Crystal  Symmetry  System  Method  Remark  Result  expt.
orthorhombic Ru6Ga5Al  #47  neutral Al_Ga defect (site 1 of 3), 24-site supercell, all Δμ = 0 relative to the elemental phases  DFT (r2SCAN)  -  formation energy E_f -0.80 eV  -
trigonal CdZnSSe(11-20) surface  #156  film thickness 4.1 Å  DFT (PBE)  -  surface energy per unit area 0.23 J/m^2  -
monoclinic Si2GeN4  #11  -  rSCAN  doubtful: it includes the strain energy of another functional's geometry  formation energy from the elements -0.94 eV/atom  -
4H diamond (C)  #194  (0001) surface plane, H-capped slab of thickness 12.4 Å  HSEsol  -  computed direct band gap 3.206 eV  bulk C (diamond, Fd-3m): smallest direct gap 7.3 eV
rutile SnO2  P42/mnm  (001) surface, 9.6 Å film  HSE06@PBE  -  IP 7.98 eV  SnO2 (P42/mnm): ionisation energy 7.9 eV
rhombohedral Sb2STe2  #160  isolated sheet, 1-layer-thick film  PET-OMAD-S+D3(BJ) (machine-learned potential)  -  formation energy from the elements -0.04 eV/atom  -
MoSi2  -  (100) film, about 8 Å thick, with Nb for the outermost Mo  DFT (PBE)  -  computed bandgap 0.00 eV  -
trigonal CdHgS2  #156  -  DFT (PBE)  -  cell parameter a 4.220 angstrom; c-axis length 6.870 angstrom; ρ 5.912 g/cm³; mean nearest-neighbour distance 2.575 angstrom; closest atom–atom distance 2.568 angstrom  -
TeO2  P43212  neutral Cu interstitial, 24-atom cell, O-rich  DFT (PBE)  doubtful: it includes the strain energy of another functional's geometry  formation energy E_f 2.78 eV  -
NiAs-type VP  P63/mmc  (10-10) surface, 10.9 Å film  MS2  doubtful: it includes the strain energy of another functional's geometry  surface energy per unit area 1.86 J/m^2  -
MgZnCl4  -  Cu substituting for Zn in a sheet, 25% Cu  DFT (PBE)  -  cell spin magnetic moment 1 μB; largest atomic spin magnetic moment 0.524 μB  -
PdSe2  Pa-3  (110) surface, 6.7 Å film  optB88-vdW  -  work function Φ 5.16 eV  PdSe2 (puckered pentagonal layered, Pbca): work function 4.88 eV (film, 20 layers, Kelvin probe force microscopy)